First-principles data

| formula | space group | case | measured | functional | V/N [Å3/atom] |
|---|---|---|---|---|---|
| hexagonal Zr₄RuAlC₂ | P6̄m2, #187 | - | - | vdW-DF3-opt2 | 16.3 |
| monoclinic GeS₂ (germanium disulfide) | P2₁/c, #14 | - | GeS2 (I-42d): volume = 22.88 Å³/atom (diffraction) | DFT (LDA) | 22.3 |
| cubic Ag₃VSe₄ | P4̄3m, #215 | - | - | PET-OMat-S (machine-learned potential) | 30.1 |
| monoclinic ordered Si₀.₅Sn₀.₅ | Cm, #8 | at a pressure of 6 GPa | - | BEEF-vdW | 25.4 |
| orthorhombic CaAuZn₂Sn | Fmm2, #42 | - | - | HISS+SOC | 21.5 |
| orthorhombic ordered In₀.₂Ga₀.₈As₀.₈Sb₀.₂ | Imm2, #44 | - | - | PET-MAD-S 1.6 (machine-learned potential) | 25.1 |
| orthorhombic Ba₄BiAsO₈ | Cmmm, #65 | uniaxial strain ∥ [100]: -1.5% | - | r²SCAN-L | 16.7 |
| tetragonal CaPtAgGe₂ | I4̄m2, #119 | - | - | PBEsol+U | 19.3 |
| tetragonal ordered Rb₀.₅K₀.₅AuC₂ | I4/mmm, #139 | - | - | PET-OMat-S+D3(BJ) (machine-learned potential) | 24.9 |
| rhombohedral CaZn₃SeTe₃ | R3m, #160 | - | - | DFT-r2SCAN | 30.3 |
| rhombohedral SiSTe | R3̄m, #166 | - | - | rVV10 | 23.3 |
| K2Mg2AsP | P4mm | 1 + 1 superlattice | - | PET-OMAD-S (machine-learned potential) | 25.4 |